Calculated properties

Q: What does DFT (r2SCAN) give for V_Mn⁰ in CuAu-I-type PdMn?
A: The vacancy-induced change in total magnetic moment is 4.94 Bohr magnetons.

Q: What does DFT (r2SCAN) give for the (11-21) surface of ScFeGe [P-62m]?
A: The H adsorption energy (r2SCAN) is -1.119 eV.

Task: estimate the r²SCAN, harmonic result for Al₁₂TiMg₁₆ [I-43m] (element: Ti).
Answer: RMS displacement of Ti along one axis at 298 K (r2SCAN) 0.135 Å

Q: What does DFT (r2SCAN) give for CoCuS₄ [P2₁/c]?
A: The V/N is 15.0 Å³ per atom.

Q: What does r²SCAN+rVV10 give for alpha-AlLiO₂?
A: The shear modulus μ is 119 GPa and the Young modulus is 286 GPa.

Task: estimate the r²SCAN+rVV10 result for a (010) slab of AgNi₂La₂ [Cmmm] (no spin).
Answer: surface energy γ 1.03 J m-2

Task: estimate the DD-r²SCANH with spin-orbit coupling result for sulvanite (VCu₃S₄).
Answer: calculated band gap E_g 2.14 eV
Experimentally, it has a band gap of 1.3 eV (infrared absorption edge).

Task: estimate the DFT (r2SCAN) result for a (0001) slab of TiSrO₃ [R-3].
Answer: surface energy γ 0.78 J m-2